Within r²SCAN, beta-tridymite silicon(IV) oxide is found to have a mean atomic volume of 16.9 Å³/atom. When it is measured, the volume is 15.23 Å³/atom (diffraction).
Cd3HgTe4 (Fmm2) was studied in HSE, where its mean atomic volume equals 35.3 Å³/atom.
rhombohedral elemental selenium (R-3) (at 1.5 GPa) was studied in PET-OMat-S+D3(BJ) (machine-learned potential), where its mean atomic volume equals 24.3 Å³/atom. As measured, Se (R-3) at ambient pressure has a volume of 27.51 Å³/atom (diffraction).
Zn3STe2 (Imm2) was studied in PET-OMat-S (machine-learned potential), where its mean atomic volume equals 26.1 Å³/atom.
In$_{5}$AlP$_{3}$Sb$_{3}$ (P3m1) was studied in r²SCAN, where its mean atomic volume equals 29.3 Å³/atom.
Within r2SCAN+D3(BJ), ZrSPo (Pnma) (+2% uniaxial strain along [100]) is found to have a mean atomic volume of 28.7 Å³/atom.
Within r²SCAN, AgCd$_{2}$GaSe$_{4}$ (Pm) is found to have a mean atomic volume of 27.3 Å³/atom.
Ba$_{3}$GeO$_{5}$ (P-43m) was studied in r²SCAN, where its mean atomic volume equals 19.2 Å³/atom.
Within GGA-PBEsol, BaCaCuZn4Ge3 (P-4m2) is found to have a mean atomic volume of 19.2 Å³/atom.
Within GGA-PBEsol, ordered Hf$_{0.25}$Ti$_{0.75}$Se$_{2}$ (C2/m) (+1.5% biaxial strain in the (001) plane) is found to have a mean atomic volume of 22.0 Å³/atom.
Hf$_{2}$PtSe$_{3}$Te$_{3}$ (Cm) was studied in HSE06+D3, where its mean atomic volume equals 26.6 Å³/atom.
ScAl3B2N6 (P3m1) (at 10 GPa) was studied in GGA-PBEsol, where its mean atomic volume equals 9.2 Å³/atom.
tristrontium tungstate (Sr$_{3}$WO$_{6}$) (C2/m) (+1% biaxial strain in the (010) plane) was studied in SevenNet-l3i5 (machine-learned potential), where its mean atomic volume equals 15.6 Å³/atom.
ZrCuGe$_{2}$ (P4/nmm) was studied in r²SCAN, where its mean atomic volume equals 16.5 Å³/atom.
Within PET-OMAD-S (machine-learned potential), Tl2TeCl4Br2 (I4/mmm) is found to have a mean atomic volume of 29.2 Å³/atom.
Within Tersoff (force field), zinc monoxide (ZnO) (R3m) is found to have a mean atomic volume of 11.8 Å³/atom. Measurements on ZnO (P63mc) find a volume of 11.90 Å³/atom (293 K, diffraction).